HfZrO4 (Pmmn), -0.8% uniaxial strain along [100] / SevenNet-l3i5 (machine-learned potential) / total energy per atom referenced to zero strain: 0.451 meV atom⁻¹ / stress along the uniaxial loading direction (positive for tension): -1.572 GPa
Hf4SeS3Te4, nanosheet, both in-plane lattice constants changed by -2% / PBE / calculated E_gap: 0.0 eV
Bi2Te2Se, nanosheet / WC (remark: doubtful) / electron affinity: 5.3 eV
intermetallic Ni3Ag3Al2 (R3m, rhombohedral), at p = 20 GPa / PBEsol / D(E) averaged from about 0.2 eV below to about 0.2 eV above E_F: 0.469 states/eV per atom
MgCdGa4O8 (F-43m), -2% biaxial strain in the (001) plane / PBE / calculated density: 5.728 g/cm³ / mean NN distance: 2.016 Å / minimum first-shell distance around Mg: 2.026 Å / maximum first-shell Mg–neighbour separation r_max: 2.026 Å / lattice strain Δd/d_0 of the (001) planes: 2.634 %
magnesium telluride (Fm-3m, cubic) / PBEsol / G_VRH: 33.21 GPa / Hill Young's modulus E_H: 81.64 GPa / energy relative to wurtzite: -1.89 meV atom⁻¹
scandium tantalate (P-4m2, tetragonal) / r2SCAN (remark: doubtful: it includes the strain energy of another functional's geometry) / formation energy: -3.4 eV/atom
Sr6CN2S (P4/mmm, tetragonal) / PET-OMAD-S (machine-learned potential) / atomic volume: 24 Å3/atom
NbNF (Pmn21, orthorhombic) / r2SCAN / a: 2.988 Å / unit-cell edge length b: 5.340 Å / calculated density: 5.461 g/cm³ / mean NN distance: 1.982 Å
orthorhombic perovskite potassium niobium oxide, strained +1.5% in shear between [001] and [010] / r2SCAN / calculated E_gap: 2.5 eV
lanthanum aluminum germanide (I41md, tetragonal) / r2SCAN / D(E) averaged from about 0.2 eV below to about 0.2 eV above E_F: 0.188 states/eV per atom
Ba2LaSbO6 (R-3) / r2SCAN (remark: doubtful) / effective mass of electrons: 0.68 m_e
RuNiGeSi (Pmn21, orthorhombic) / WC (remark: doubtful: it includes the strain energy of another functional's geometry) / formation energy: -0.5 eV/atom
hexagonal cadmium telluride / PET-MAD-S 1.6 (machine-learned potential) / atomic volume: 35 Å3/atom; vs observed: CdTe (F-43m): volume = 34.01 Å³/atom (diffraction)
Hf3S5Te, nanosheet, both in-plane lattice constants changed by +6% / PBE / lowest optical phonon frequency at Γ (imaginary shown as negative): 51.00 cm^-1
nickel manganese sulfide NiMn2S4 (Fd-3m, cubic) / LDA (remark: doubtful: it includes the strain energy of another functional's geometry) / formation energy: -0.7 eV/atom
cubic SZO / MACE-MPA-0 (machine-learned potential) / atomic volume: 15 Å3/atom; vs observed: SrZrO3 (Pnma): volume = 13.79 Å³/atom (diffraction)
lead hafnium niobium oxide Pb3HfNb2O9 (Cmmm, orthorhombic) / SevenNet-0 (machine-learned potential) / atomic volume: 14 Å3/atom
RuNiSi2 (P21), +1% uniaxial strain along [010] / r2SCAN / maximum first-shell Ni–neighbour separation r_max: 2.883 Å / avg. transverse strain ε_T: -0.340 %
ordered Sc0.8Al0.2N (R-3m, rhombohedral), under uniaxial strain of -0.5% in the [11-20] direction / PBE / total energy per atom referenced to zero strain: 0.335 meV atom⁻¹ / stress along the uniaxial loading direction (positive for tension): -1.813 GPa
ordered MoS0.25Se1.75 (P3m1, trigonal) / r²SCAN+D3(BJ) / effective mass of electrons: 0.67 m_e
ZrSSe (P3m1) / PBE+D3(BJ) / atomic volume: 23 Å3/atom
hafnium titanium tantalum silicide HfTi2TaSi8 (Pm, monoclinic), at p = 6 GPa / PBEsol / D(E) averaged from about 0.4 eV below to about 0.4 eV above E_F: 0.346 states/eV per atom
strontium lead tin oxide SrPbSn2O6 (P4/mmm, tetragonal) / PBEsol / formation energy: -1.9 eV/atom
BaCa2PAs (P4mm) / PBE / atomic volume: 37 Å3/atom
niobium hafnium oxide NbHfO4 (Cmmm, orthorhombic), lattice parameters set to NbTiO4 values / PBE / lowest optical phonon frequency at Γ (imaginary shown as negative): -95.65 cm^-1
intermetallic CaZn2Ga2 (P4/nmm, tetragonal) / AM05 / formation energy: -0.3 eV/atom
cesium silver yttrium fluoride Cs2AgYF6 (P4/mmm, tetragonal), P4/mmm site ordering, fraction of unlike pairs = 67% / PET-OMAD-S (machine-learned potential) / atomic volume: 20 Å3/atom
simple cubic antimony / PBE+D3(BJ) / a: 3.061 Å / calculated density: 7.053 g/cm³ / mean NN distance: 3.061 Å / minimum Sb–neighbor distance d_min: 3.061 Å; vs observed: a = 3.16 Å (diffraction); Sb (R-3m): density = 6.69 g/cm³ (300 K)
hafnium tantalum carbide HfTaC2 (P-4m2, tetragonal) / vdW-DF / lowest optical phonon frequency at Γ (imaginary shown as negative): 125.8 cm^-1
ordered Sc0.75Al0.25N (R-3m, rhombohedral) / PBEsol / calculated density: 4.317 g/cm³ / mean NN distance: 2.176 Å / a: 3.100 Å / lattice parameter c: 30.21 Å / Al-site bond length averaged over the 6 nearest neighbours: 2.113 Å
nickeline (nickel arsenide) / PBE / lowest optical phonon frequency at Γ (imaginary shown as negative): 122.0 cm^-1